At the HSE06 level, TaNb2WTe8 (space group P-6m2) (remark: doubtful: it includes the strain energy of another functional's geometry) shows a formation enthalpy of -0.41 eV atom⁻¹.
According to WC, WIr2Co (space group I4/mmm) has a density of states within about 0.2 eV of the Fermi energy of 0.785 states/eV per atom, a mean Fermi speed of 3.814 10⁵ m/s, a DOS spin polarization near EF of -12.73 % and a largest atomic spin magnetic moment of 1.246 μB.
According to r²SCAN, Ti5AgIn4 (space group P4/mmm) has a crystallographic density Dx of 7.218 g/cm3, a mean nearest-neighbour distance of 2.939 Å, a unit-cell parameter a of 2.967 Å, a unit-cell parameter c of 21.08 Å and an average nearest-neighbor distance at the 12-coordinate Ti site of 2.972 Å.
According to PBEsol, Ge6TeSe3S2 (space group P1) (-1% biaxial strain in the (001) plane) has a distance from germanium to the furthest atom in its first coordination sphere of 3.170 Å and a lattice strain perpendicular to the (001) planes of 0.686 %.
At the PBEsol level, ordered In0.4Al0.2Ga0.4P0.8As0.2 (space group #8) (+1.2% [100] uniaxial strain) shows a me* of 0.09 m₀.
According to PBEsol+DMFT, CuP2CrSe6 (space group C2) has a maximum PM-phase persistent d-shell moment of 3.232 μB and a maximum short-time (τ = 0) d-shell moment of 3.427 μB.
Measurements on unstrained KPrS2 (R-3m) find a volume of 27.77 Å³/atom (302 K, diffraction). At the SevenNet-l3i5 (machine-learned potential) level, KPrS2 (space group R-3m) (+0.8% biaxial strain in the (0001) plane) shows a volume of 29.0 Å3/atom.
At the PBEsol level, Nb2MnIn (space group P4/mmm) (-1.5% biaxial strain in the (001) plane) shows a density of states within about 0.2 eV of the Fermi energy of 0.763 states/eV per atom, a mean Fermi speed of 3.405 10⁵ m/s, an E_strain of 8.715 meV/atom and an average of the two in-plane principal stresses (tension taken as positive) of -5.459 GPa.
At the r²SCAN level, SrSnSe2 (space group #8) shows a hole eff. mass (directional harmonic avg.) of 0.153 m₀.
At the PBEsol level, Ag8SbP2 (space group C2/m) (on the lattice of Pd8SbP2) shows a computed E_gap of 0.00 eV.
Experiment gives GeO2 (rutile, P42/mnm) a band gap of 4.68 eV (10 K, optical absorption). According to HSE06@PBE, GeO2 (space group I41/amd) has a computed Eg (direct) of 4.780 eV.
According to WC, K2Au2ZrTe4 (space group #5) (remark: doubtful: it includes the strain energy of another functional's geometry) has a total energy with respect to the C222 configuration with 100% unlike-atom pairs of 109.7 meV/atom.
Measurements on unstrained Ta2N (phase not stated) find a band gap of 0 eV (metallic, no gap). At the PBEsol level, ditantalum nitride (space group #162) (+2.4% [1-100] uniaxial strain, lateral dimensions fixed) shows a computed E_gap of 0.00 eV.
According to r2SCANh, Ca2CdPBi (space group #36) (-2.25% [100] uniaxial strain, lateral dimensions fixed) has a computed E_gap of 0.89 eV.
At the r²SCAN level, Sn5Se4 (space group #87) shows a volume of 30.3 Å3/atom.
In experiments on Pu (phase not stated), the band gap is 0 eV (metallic, no gap). According to HSE06, Pu (space group Fm-3m) (remark: not the ground state) has a computed E_gap of 0.00 eV.